Formula	Symmetry	System	Theory	Volume per atom [Å^3/atom]	experimental value
MgO	-	at 1.5 GPa	LAK	9.2	MgO (Fm-3m) at ambient pressure: volume = 9.34 Å³/atom (diffraction)
cubic ZrRu<sub>3</sub>	#221	-	r2SCAN	15.2	-
CrB-type CaSi	Cmcm	at 4 GPa	PET-MAD-S 1.6 (machine-learned potential)	22.2	CaSi (Cmcm) at ambient pressure: volume = 24.22 Å³/atom (diffraction)
KZnAs	P63/mmc	-	PET-OMAD-S (machine-learned potential)	25.8	volume = 26.43 Å³/atom (diffraction)
cubic Cr<sub>3</sub>Mo	#225	-	PBEsol	12.2	-
Na3LiCl4	Pm-3m	-	PBE+D3(BJ)	20.5	-
rhombohedral Ca<sub>2</sub>N	#166	-	MACE-MPA-0 (machine-learned potential)	23.5	volume = 24.02 Å³/atom (298 K, diffraction)
tetragonal CSi<sub>7</sub>	#115	-	GFN1-xTB (tight binding)	18.8	-
hexagonal BN	#187	-	r2SCAN+rVV10	8.7	BN (F-43m): volume = 5.91 Å³/atom (diffraction)
AlB2-type VB2	P6/mmm	-	PBEsol	7.7	volume = 7.82 Å³/atom (diffraction)
orthorhombic Sc<sub>2</sub>GaN<sub>3</sub>	#71	-	PBE	11.0	-
defect chalcopyrite HgGa<sub>2</sub>Se<sub>4</sub>	-	-	WC	26.0	-
rock-salt SnSe	-	-	LDA	25.6	volume = 27.27 Å³/atom (diffraction)
tetragonal CdZnSe<sub>2</sub>	#115	-2% uniaxial strain along [001]	PET-OMAD-S (machine-learned potential)	25.0	-
cubic Sc<sub>4</sub>BiSb<sub>3</sub>	#221	-	PET-OMAD-S (machine-learned potential)	24.8	-
hexagonal ZrTe	#187	-1.2% uniaxial strain along [0001]	r2SCAN	24.2	unstrained ZrTe (P-6m2): volume = 23.68 Å³/atom (diffraction)